{"compound": "HfTa4Ge3B", "space_group": "Cmcm", "method": "DFT (PBE)", "volume [Å³/atom]": 15.8}
{"compound": "YCo2Ge2", "space_group": "I4/mmm", "method": "DFT (PBE)", "volume [Å³/atom]": 15.9}
{"compound": "lithium strontium hexafluoroaluminate", "space_group": "P-31c", "method": "r2SCAN meta-GGA", "volume [Å³/atom]": 12.7}
{"compound": "Y2Bi3O6I3", "space_group": "Fmm2", "method": "r2SCAN+D4", "volume [Å³/atom]": 22.2}
{"compound": "NdBi2O4Br", "space_group": "P4/mmm", "method": "DFT (PBE)", "volume [Å³/atom]": 18.7, "measured": "volume 17.78 Å³/atom (diffraction)"}
{"compound": "Mg5S4F2", "space_group": "P-4m2", "method": "DFT (PBE)", "volume [Å³/atom]": 16.4}
{"compound": "Cr2IrB2", "space_group": "Cmmm", "system": "ISPIN = 1", "method": "r2SCAN meta-GGA", "volume [Å³/atom]": 9.5}
{"compound": "BaSr3Nb2Mo2O12", "space_group": "R32", "method": "r2SCAN meta-GGA", "volume [Å³/atom]": 13.2}
{"compound": "AgGaP2Se6", "space_group": "P-31c", "method": "r2SCAN+D4", "volume [Å³/atom]": 23.7, "measured": "volume 23.44 Å³/atom (diffraction)"}
{"compound": "LiBC2O4F2", "space_group": "Cmcm", "method": "r2SCAN meta-GGA", "volume [Å³/atom]": 11.3}
{"compound": "Hf9Re4As", "space_group": "P6_3/mmc", "method": "r2SCAN meta-GGA", "volume [Å³/atom]": 19.7}
{"compound": "Pb2MgF6", "space_group": "Aea2", "method": "DFT (PBE)", "volume [Å³/atom]": 14.9}